Simulation summary

Crystal; Symmetry; Method; Remark; Result; experiment
Ca3WO6; P21/c; vdW-DF2; -; formation energy -3.21 eV/atom; formation enthalpy -2930 kJ/mol, or -3.04 eV/atom (298 K, thermochemical tables)
cubic ytterbium hexaboride; #221; revPBE; -; lattice constant a 4.149 Å; a = 4.14 Å (cubic)
C15 Co2Sc; -; PBE+D3; -; "spin moment of Sc 0.20 μB; spin moment of Co 1.00 μB"; -
B1 lead monotelluride; -; revTPSS; without LO-TO splitting; highest zone-center phonon frequency 44 cm-1; highest zone-centre phonon 18 cm⁻¹ (rock salt, 5 K, optical spectroscopy)